Calculated properties

With DFT-r2SCAN, we obtain for B-Ta2O5 (C2/c) (-1.2% biaxial strain in the (001) plane) a lattice parameter along the a axis of 12.69 Å, a cell length b of 4.814 Å, a lattice constant c of 5.594 Å, a ρ of 8.842 g/cc, a mean nearest-neighbour (NN) spacing of 1.890 Å and a shortest Ta–X distance (X in the first shell) of 1.841 Å. In the lab, Ta2O5 (C2/c) shows a = 12.785, b = 4.854, c = 5.528 Å (X-ray powder diffraction, on the paper's own axes). In the lab, unstrained Ta2O5 (β (orthorhombic)) shows a density of 8.18 g/cm³ (296 K).
Calculations on SiIn (Fm-3m) with DFT-PBE (remark: without LO-TO splitting) yield an ω_max(Γ) of 199 1/cm.
Calculations on Pb2ZnS2Se (P3m1) with revPBE yield an effective mass of electrons of 0.24 m_e.
Calculations on V6GeSi (Pm-3) (-1% uniaxial deformation along [001]) with PET-OMat-S (machine-learned potential) yield a V/N of 13.2 A^3/atom.
Calculations on the copper lead antimonide Cu6PbSb (P4/mmm) with vdW-DF2 yield a calculated band gap of 0.00 eV.
Calculations on Ga2AlP2As (P3m1) (-2% uniaxial deformation along [1-100]) with HSE06@PBE yield a calculated band gap of 1.91 eV.
With GFN1-xTB (tight binding), we obtain for β-gallium nitride (pressure: 10 GPa) a G_VRH of 56.86 GPa, an E_Hill of 150.5 GPa and an enthalpy relative to the P63/mmc phase of -200.3 meV atom⁻¹. Experiment gives GaN (F-43m) a Young's modulus of 293 GPa (film, Berkovich nanoindentation). Experiment gives GaN (hexagonal, P63mc) at ambient pressure a shear modulus of 121 GPa (Voigt average of measured single-crystal stiffnesses).
Calculations on BaSrTi2O6 (P4mm) (-1.5% biaxial strain in the (001) plane) with rSCAN (remark: doubtful) yield an effective mass of electrons of 0.63 m_e.